Simulation summary

Formula, Space group, Method, Remark, Result, experiment
Pb8MnGe7F48, No. 2, PBE0, the magnetic order is undecided, maximum local magnetic moment 2.51 μ_B; saturation magnetization 0.03 T, -
Y5Tl2Te2, No. 64, DFT (r2SCAN), -, maximum local magnetic moment 0.32 μ_B; saturation magnetization 0.14 T; magnitude of the spin polarisation P at the Fermi energy 95 %; energy by which FM order is favored over the best competing order 18 meV per magnetic atom, -
Sc3CrO6, No. 148, hybrid DFT (HSE06), the magnetic order is undecided, maximum local magnetic moment 2.47 μ_B; saturation magnetization 0.00 T; energy by which FM order is favored over the best competing order 0.0 meV per magnetic atom, -
eta-carbide-type Ti4Ni2O, -, DFT (r2SCAN), -, maximum local magnetic moment 0.46 μ_B; saturation magnetization 0.41 T; magnitude of the spin polarisation P at the Fermi energy 46 %; energy by which FM order is favored over the best competing order 10 meV per magnetic atom, -
Hf3NbFe8, P3m1, DFT (r2SCAN), -, maximum local magnetic moment 2.60 μ_B; saturation magnetization 1.03 T; magnitude of the spin polarisation P at the Fermi energy 18 %; energy by which FM order is favored over the best competing order 37 meV per magnetic atom, -
LiLa2RuO6, P21/c, r2SCAN+U, -, maximum local magnetic moment 1.64 μ_B; saturation magnetization 0.00 T; energy by which FM order is favored over the best competing order -11 meV per magnetic atom, "ordered moment = 2.2 μB (for Ru, give or take 0.2, by neutron diffraction)"
Bi3Nb12WO36, No. 1, DFT (r2SCAN), -, maximum local magnetic moment 1.19 μ_B, -
Zn4Fe4CrRh3O16, No. 12, hybrid DFT (HSE06), -, maximum local magnetic moment 4.05 μ_B; saturation magnetization 0.12 T; energy by which FM order is favored over the best competing order -13 meV per magnetic atom, -
Ag18CuN6Se5O18, No. 143, DFT (r2SCAN), -, maximum local magnetic moment 0.77 μ_B; saturation magnetization 0.05 T, -
CeTe2S, Cmcm, r2SCAN+rVV10, the magnetic order is undecided, maximum local magnetic moment 0.97 μ_B; saturation magnetization 0.00 T; magnitude of the spin polarisation P at the Fermi energy 0.00 %, -
Fe3NiP2, No. 26, DFT (r2SCAN), the magnetic order is undecided, maximum local magnetic moment 2.47 μ_B; saturation magnetization 0.73 T; magnitude of the spin polarisation P at the Fermi energy 60 %; energy by which FM order is favored over the best competing order 2 meV per magnetic atom, -
copper diarsenate (Cu2As2O7), No. 12, DFT (r2SCAN), -, maximum local magnetic moment 0.69 μ_B; saturation magnetization 0.00 T; energy by which FM order is favored over the best competing order -23 meV per magnetic atom, -
Ni6GeSi, P4/mmm, DFT (r2SCAN), the magnetic order is undecided, maximum local magnetic moment 0.06 μ_B; saturation magnetization 0.03 T; magnitude of the spin polarisation P at the Fermi energy 40 %; energy by which FM order is favored over the best competing order 0.0 meV per magnetic atom, -
Sc7Co2Te2, No. 44, DFT (r2SCAN), -, maximum local magnetic moment 0.31 μ_B; saturation magnetization 0.00 T; magnitude of the spin polarisation P at the Fermi energy 0.00 %; energy by which FM order is favored over the best competing order -8 meV per magnetic atom, -
Th5C4, R-3m, DFT (r2SCAN), the magnetic order is undecided, maximum local magnetic moment 0.10 μ_B; saturation magnetization 0.04 T; magnitude of the spin polarisation P at the Fermi energy 37 %, -
Hf7MoO16, P1, r2SCAN0, the magnetic order is undecided, maximum local magnetic moment 1.12 μ_B; saturation magnetization 0.09 T; energy by which FM order is favored over the best competing order 0.0 meV per magnetic atom, -